Simulation summary

At the optB88-vdW level, NbMoS3Se (P3m1) (6 GPa) shows a volume of 18.0 Å³ per atom.
According to rev-vdW-DF2, B2NP (P-6m2) has a hole mass (harmonic mean over directions) of 0.119 m_e, a shear modulus (Hill average) of 45.33 GPa, a Young's modulus (Hill average) of 116.9 GPa, an elastic constant C11 of 439.2 GPa, an elastic constant C12 of 228.5 GPa and an elastic constant C13 of 3.09 GPa.
At the r2SCAN+rVV10 level, Ba2ZrTiO6 (barium zirconium titanium oxide) (P4/mmm) (+3% strain along [001], no Poisson relaxation) shows an energy relative to the unstrained cell of 11.47 meV/atom and a uniaxial stress, positive in tension of 8.471 GPa.
According to DFT (PBE), LiSbSe2 (I41/amd) has a volume of 23.4 Å³ per atom.
According to rev-vdW-DF2, CuBiSeCl2 (Cmcm) (remark: doubtful) has a hole mass (harmonic mean over directions) of 1.135 m_e.
According to optB88-vdW, 3R-molybdenum disulfide (R3m) has a hole mass (harmonic mean over directions) of 0.762 m_e. In the lab, MoS2 (2H, P63/mmc) shows a hole mass of 0.8 m_e (in the basal plane, 20 K, ARPES).
According to PBE+D3(BJ), ordered AlSb0.25As0.75 (Pmm2) has a bulk modulus of 67 GPa.
At the MACE-MPA-0 (machine-learned potential) level, C14 Laves phase TiFe2 (P63/mmc) (-1% biaxial strain in the (11-20) plane) shows an energy relative to the unstrained cell of 2.101 meV/atom and a mean in-plane stress, positive in tension of -2.626 GPa.
According to DFT (PBEsol), AlInN2 (P3m1) has a formation energy of -0.66 eV per atom.
At the PET-OMAD-S+D3(BJ) (machine-learned potential) level, Cs2SnGeBr3Cl3 (Pmmm) (-3% (001) biaxial strain) shows an energy relative to the unstrained cell of 13.62 meV/atom and a mean in-plane stress, positive in tension of -2.471 GPa.
According to DFT (PBEsol), Ge4P2BrI (Cm) (remark: doubtful) has a density of states within about 0.2 eV of the Fermi level of 0.046 states/eV per atom.
According to RPBE+SOC, HfNbN2 (hafnium niobium nitride) (P4/mmm) has a density of states within about 0.2 eV of the Fermi level of 0.426 states/eV per atom.